Calculated properties

alpha-quartz GeO2 (P3221), (0001) surface, 9.6 Å film | HSE06@PBE | theoretical E$_g$: 5.3 eV [experimental value: bulk GeO2 (hexagonal, quartz type, P3121): band gap = 6.6 eV]
scandium indium aluminum nitride (ScIn$_2$Al$_3$N$_6$) (P3m1), neutral O interstitial, 36-atom simulation cell, with respect to the elemental phases | GGA-PBE (remark: doubtful: it includes the strain energy of another functional's geometry) | energy of formation: -0.7 eV
r-BN, isolated sheet, 1L | HSE06@PBE | theoretical E$_g$: 5.7 eV [experimental value: BN (R3m): optical gap = 6.15 eV (film, 1 layer, 4 K, deep-UV reflectance contrast)]
Cd$_2$MgZnS$_3$Te (Pm), neutral S self-interstitial, 32-atom simulation cell, with respect to the elemental phases | GGA-PBEsol | energy of formation: 1.2 eV
LaLuO3 (P3m1), (11-20) surface, 5.6 Å film | HSE06@PBE | electron affinity (EA): 1.3 eV
CdHgZnS3 (P3m1), (11-20) surface, 4.1 Å film | LDA (remark: doubtful: it includes the strain energy of another functional's geometry) | surface energy σ: 0.4 J m⁻²
Ti$_2$CN (R-3m), (11-20) surface, d$_{slab}$ = 4.5 Å | GGA-PBEsol | density of electronic states g(E) within roughly 0.2 eV on either side of the Fermi level: 0.403 states/eV per atom
HfZrSi2 (P21/m), (100) surface, 5.3 Å film | r²SCAN (remark: doubtful: it includes the strain energy of another functional's geometry) | surface energy σ: 1.8 J m⁻²
Heusler TiNi$_2$Al, neutral Ti monovacancy, 32-atom supercell | GGA-PBE | density of electronic states g(E) within roughly 0.4 eV on either side of the Fermi level: 0.798 states/eV per atom
Al$_2$NP (R3m), neutral N monovacancy, 28-atom simulation cell, with respect to the elemental phases | SevenNet-0+D3(BJ) (machine-learned potential) | energy of formation: 4.0 eV
B3NP2 (Imm2), (100) surface, 6.0 Å film | r²SCAN | electron affinity (EA): 4.5 eV
CdMgZn2Te4 (Pm) | rev-vdW-DF2 | direction-averaged hole mass m$_h$ (harmonic mean): 0.265 m₀
BiSb$_3$SeTe$_5$ (Cm), isolated sheet, 1L | PET-MAD-S 1.6+D3(BJ) (machine-learned potential) | cleavage energy: 0.3 J m⁻²
magnesium cadmium fluoride (MgCdF$_4$) (Cmmm), (100) surface, d$_{slab}$ = 3.5 Å | PET-MAD-S 1.6 (machine-learned potential) | surface energy σ: 0.9 J m⁻²
iron boride (FeB), (010)-oriented film, about 7 Å thick, with manganese in place of the outermost iron | GGA-PBE | density of electronic states g(E) within roughly 0.2 eV on either side of the Fermi level: 0.656 states/eV per atom | spin polarization ratio near the Fermi energy: -47.02 % | maximum local spin moment: 2.428 μB
Mo$_2$S$_3$Se (P2$_1$/m), isolated sheet, 1L | r2SCAN+D3(BJ) | mean nearest-neighbour distance: 2.420 Å | geometric thickness (center to center of the outermost atoms): 3.264 Å | cell length a: 3.204 Å | unit-cell parameter b: 5.544 Å
magnesium zinc oxide (Mg$_4$ZnO$_5$) (I4/mmm), (110) surface, d$_{slab}$ = 8.5 Å | revPBE+D3(BJ) | ionization potential: 4.6 eV
chalcopyrite CuGaS$_2$ (I-42d), (110) surface, d$_{slab}$ = 11.3 Å | GGA-PBEsol | surface energy σ: 0.5 J m⁻²
Li$_2$Sr$_6$SbAsO$_{12}$ (R-3) | r²SCAN (remark: doubtful: it includes the strain energy of another functional's geometry) | formation energy referenced to the R-3c phases of LiSr$_3$SbO$_6$ and LiSr$_3$AsO$_6$: 1.702 meV per atom
Pb$_5$S$_4$Se (C2/m) | GGA-PBE (remark: doubtful) | electron effective mass m*: 0.15 m₀
full-Heusler LiIrGa$_2$ | GGA-PBEsol | E$_{form}$: -0.5 eV/atom
LaLuCO (R3m), neutral Lu monovacancy, 28-atom supercell | GGA-PBEsol | theoretical ε(lowest unoccupied) − ε(highest occupied): 0.000 eV
titanium tantalum niobium carbide (TiTaNbC$_3$) (I4mm), neutral Ti monovacancy, 30-atom supercell | r²SCAN | average outward relaxation of the first-neighbor shell around the defect: 0.071 Å | greatest distance moved by any host atom: 0.080 Å
tin platinum sulfide (SnPtS$_4$) (Imma), (110) surface, d$_{slab}$ = 10.2 Å | LDA | ionization potential: 6.0 eV
CsCl-type ScAg, (110) surface, d$_{slab}$ = 12.2 Å | LDA | WF: 3.9 eV
Ge$_4$Si$_3$C (Pm), substitutional Sb on the Ge site (site 2 of 4), dopant: Sb, 25% | GGA-PBEsol | density of electronic states g(E) within roughly 0.4 eV on either side of the Fermi level: 0.246 states/eV per atom
MnP-type MoAs (Pnma), (001) surface, d$_{slab}$ = 12.8 Å | WC | density of electronic states g(E) within roughly 0.2 eV on either side of the Fermi level: 0.753 states/eV per atom
K$_2$As$_2$SnS$_6$ (P-3), substitutional Mg on the As site, 1 in every 6 substituted | r2SCAN+rVV10 (remark: doubtful: it includes the strain energy of another functional's geometry) | substitutional energy: 0.0 eV
ZrTiSi2 (Pmn21), (100) surface, 3.7 Å film | GGA-PBEsol (remark: doubtful: it includes the strain energy of another functional's geometry) | surface energy σ: 2.2 J m⁻²
Li5PCl2 (P2/m), neutral Li vacancy (site 3 of 5), 32-atom cell, from the pure elements | MACE-MPA-0 (machine-learned potential) | energy of formation: 1.2 eV
PbSb2O6-type SrSb2O6 (P-31m), (11-20) surface, 8.0 Å film | GGA-PBE | ionization potential: 7.1 eV
Ti$_2$GeSi$_3$ (C2), (100) surface, d$_{slab}$ = 4.2 Å | r²SCAN | density of electronic states g(E) within roughly 0.2 eV on either side of the Fermi level: 0.531 states/eV per atom